SmBi2O4Cl (space group P4/mmm) was studied in r2SCAN+rVV10, where its volume per atom equals 16.9 Å³ per atom. Measurements on it find a volume of 16.90 Å³/atom (diffraction).

Within r2SCAN+U, LiV2O5 (space group C2/m) is found to have a volume per atom of 11.3 Å³ per atom. As measured, LiV2O5 (Cmcm) has a volume of 12.53 Å³/atom (diffraction).

FeTiO3 (space group Cm) was studied in r2SCAN+U, where its volume per atom equals 10.5 Å³ per atom. In the lab, FeTiO3 (R-3) shows a volume of 10.53 Å³/atom (diffraction).

Cs4Au3F13 (space group C2/m) was studied in r²SCAN, where its volume per atom equals 20.1 Å³ per atom.

Within PBE, YFeO4 (space group I41/amd) is found to have a volume per atom of 13.4 Å³ per atom.

Ag3Co2F7 (space group P1) was studied in r2SCAN+U, where its volume per atom equals 13.0 Å³ per atom.

9R-CsNiF3 was studied in r²SCAN, where its volume per atom equals 16.1 Å³ per atom. In the lab, CsNiF3 (P63/mmc) shows a volume of 17.60 Å³/atom (diffraction).

BaFe2Si2O8 (space group P-3) was studied in r2SCAN+U, where its volume per atom equals 15.6 Å³ per atom.

WO3 (space group P6mm) was studied in HSE06, where its volume per atom equals 14.2 Å³ per atom. Experimentally, WO3 (P21/c) has a volume of 13.22 Å³/atom (diffraction).

Within r²SCAN, CoRuAl2 (space group Fm-3m) is found to have a volume per atom of 12.3 Å³ per atom.

Within PBE, Re3Be2Si4 (space group Fddd) is found to have a volume per atom of 12.3 Å³ per atom.

Within r2SCAN+U, Ni2TeO6 (space group P312) is found to have a volume per atom of 12.1 Å³ per atom.